Simulation summary

PBEsol predicts that AgHg2ScSe2S2 (P1) has a cell volume per atom of 26 Å3/atom.
r2SCAN gives In4C3 (R-3m) a cell volume per atom of 17 Å3/atom.
LDA gives Bi2S2Te (R3m) a cell volume per atom of 27 Å3/atom.
r2SCAN+D3(BJ) gives C14H4S12 (P-1) (+1.2% isotropic strain within the (010) plane) a cell volume per atom of 15 Å3/atom. When unstrained C14H4S12 (P-1) is measured, the volume is 15.67 Å³/atom (292 K, diffraction).
PBEsol gives sodium tetraselenophosphate (Pmn21) a cell volume per atom of 30 Å3/atom.
r2SCAN gives In3Al2Sb2As3 (Imm2) (+2% biaxial strain in the (010) plane) a cell volume per atom of 29 Å3/atom.
SCAN predicts that Cs2Na2Mg4Sb3As (I4mm) has a cell volume per atom of 33 Å3/atom.
r2SCAN gives Sn2GeSi (R3m) a cell volume per atom of 28 Å3/atom.
SG4 gives In3Al2P2N2As (Pm) (+2% uniaxial strain along [001]) a cell volume per atom of 19 Å3/atom.
HSE06 gives La4BiS7 (P-4m2) (under an applied pressure of 3 GPa) a cell volume per atom of 23 Å3/atom.
PET-MAD-S 1.6 (machine-learned potential) gives KSnBi (P63mc) a cell volume per atom of 38 Å3/atom.
HSE06 gives Ti4InSnC2 (P-6m2) a cell volume per atom of 15 Å3/atom.
PET-OMAD-S (machine-learned potential) gives Sr4GeSeCl2 (P2/m) a cell volume per atom of 30 Å3/atom.
WC gives hcp Ta (P63/mmc) a cell volume per atom of 18 Å3/atom. Experimentally, Ta (P-421m) has a volume of 18.41 Å³/atom (diffraction).
vdW-DF3-opt2 gives BaPbZn2O2S2 (P3m1) a cell volume per atom of 20 Å3/atom.
r2SCAN gives Hf3ZrO8 (Pm) a cell volume per atom of 10 Å3/atom.
SCAN+rVV10 predicts that AgSb2S4 (R-3m) has a cell volume per atom of 22 Å3/atom.
MACE-MPA-0 (machine-learned potential) predicts that Na5BiO5 (C2/m) has a cell volume per atom of 15 Å3/atom.
r2SCAN gives InGa2BSb4 (P-4m2) a cell volume per atom of 27 Å3/atom.
PET-OMAD-S (machine-learned potential) predicts that palladium monotelluride (F-43m) has a cell volume per atom of 27 Å3/atom. Experiment gives PdTe (P63/mmc) a volume of 21.17 Å³/atom (diffraction).
HSE06 predicts that Au5In (P4/mmm) has a cell volume per atom of 19 Å3/atom.
PBEsol predicts that CaTiP2O8 (C2/m) has a cell volume per atom of 12 Å3/atom.
r2SCAN predicts that Ni5LiP (P4/mmm) (uniaxial [110] strain of +1.5%) has a cell volume per atom of 11 Å3/atom.
vdW-DF-cx gives Rb2Pb3Te5 (C2/m) a cell volume per atom of 40 Å3/atom.